Computed values

When Cs2RbTlPd2S4 (Cm, no. 8) (+1.12% shear strain between [001] and [010]) is calculated with PET-OMAD-S+D3(BJ) (machine-learned potential), the energy relative to the unstrained structure is 0.364 meV/atom and the shear stress component is 0.409 GPa.

When CaSn2Se3 (Immm, no. 71) (+1.5% shear strain between [001] and [010]) is calculated with DD-RSH-CAM, the calculated min. direct gap is 0.861 eV.

When CuCo5 (P-62m) is calculated with r²SCAN, the volume is 10.8 A^3/atom.

We ran HSE06 on LaPtSiN (P4/nmm, no. 129) and found that its ΔH_f is -1.34 eV atom⁻¹.

We ran r²SCAN on RuPt (P4/mmm, no. 123) and found that its D(E) averaged from about 0.2 eV below to about 0.2 eV above E_F is 1.320 states/eV per atom and its ⟨v_F⟩ is 4.922 10⁵ m/s.

When InZn (Pmmn, no. 59) (on the lattice of InSn) is calculated with HSE06, the calculated energy band gap is 0.00 eV.

We ran optPBE-vdW on PbGe2Si5 (R3m, no. 160) and found that its D(E) averaged from about 0.2 eV below to about 0.2 eV above E_F is 0.104 states/eV per atom.

When Na2InSbIBr5 (P1) is calculated with PBEsol, the calculated min. direct gap is 1.481 eV.

We ran optB88-vdW on Nb4Co3Ir5 (P2/m, no. 10) (remark: doubtful: it includes the strain energy of another functional's geometry) and found that its ΔH_f is -0.28 eV atom⁻¹.

We ran r²SCAN on LiYSe2 (R3m, no. 160) and found that its hole eff. mass (directional harmonic avg.) is 0.507 m_e.

We ran PBEsol on LiTeO3F (C2/m, no. 12) and found that its electron effective mass is 0.62 m_e.

We ran PBEsol on Sr3CaRh6Zn2 (R3m, no. 160) and found that its longitudinal sound speed in the polycrystalline material is 4.454 km/s, its aggregate shear-wave velocity V_S is 2.185 km/s and its elastic Debye temperature θ_D is 277.5 K.

In the lab, Te3SeO8 (P-1) shows a volume of 14.64 Å³/atom (diffraction). When Te3SeO8 (Pm, no. 6) is calculated with SCAN+rVV10, the volume is 14.7 A^3/atom.

When RbNaAuBi (Ama2, no. 40) is calculated with PBE0, the calculated energy band gap is 1.69 eV.

We ran r2SCAN+rVV10 on PoTeSe4 (P2/m, no. 10) and found that its alloy formation enthalpy from the R-3m parent compounds TeSe2 and PoSe2 is 2.106 meV/atom.

When HfPtZnCu (I-4m2, no. 119) is calculated with PET-MAD-S 1.6 (machine-learned potential), the elastic constant C44 is 60.94 GPa and the polycrystalline Poisson's ratio ν (Hill average) is 0.398.

When TaCo2Al (P4/mmm, no. 123) is calculated with r²SCAN (remark: without LO-TO splitting), the ω_max(Γ) is 357 cm-1.

We ran LDA on Zr3NbPd2 (P4/mmm, no. 123) and found that its D(E) averaged from about 0.2 eV below to about 0.2 eV above E_F is 1.091 states/eV per atom.

When ScAgZnAl (F-43m) is calculated with PBEsol, the elastic Debye temperature θ_D is 324.4 K.

When Sr2CuO2Cl (R-3m, no. 166) is calculated with PBEsol, the Voigt–Reuss–Hill shear modulus is 19.91 GPa, the E_VRH is 53.37 GPa, the elastic constant C11 is 88.86 GPa, the elastic constant C12 is 46.58 GPa and the elastic constant C13 is 36.80 GPa.

When FeLa2TiO6 (P2_1/c, no. 14) is calculated with HSE06, the density is 6.379 g/cm3, the average distance from each atom to its closest neighbor is 2.057 Å, the lattice constant a is 5.580 Å, the unit cell dimension b is 5.721 Å, the c-axis lattice parameter is 9.541 Å and the cell angle beta (conventional cell) is 125.3 degrees.

We ran rVV10 on Sn3GeTe4 (P3m1, no. 156) and found that its D(E) averaged from about 0.4 eV below to about 0.4 eV above E_F is 0.140 states/eV per atom, its Γ-point frequency of the computational cell's topmost phonon branch is 162.1 cm-1 and its alloy formation enthalpy from the P3m1 parent compounds GeTe and SnTe is 4.584 meV/atom.

When La2YTl3S3TeSe2 (P1, no. 1) is calculated with HSE06, the hole eff. mass (directional harmonic avg.) is 0.385 m_e and the alloy formation enthalpy from the Cm parent compounds La3Tl3S3TeSe2 and Y3Tl3S3TeSe2 is 4.473 meV/atom.

When HfTiMn4 (F-43m, no. 216) is calculated with PBEsol, the D(E) averaged from about 0.2 eV below to about 0.2 eV above E_F is 1.127 states/eV per atom, the degree of spin polarisation around E_F is 27.10 %, the Voigt–Reuss–Hill shear modulus is 63.64 GPa, the E_VRH is 173.9 GPa, the elastic constant C11 is 290.3 GPa and the elastic constant C12 is 180.8 GPa.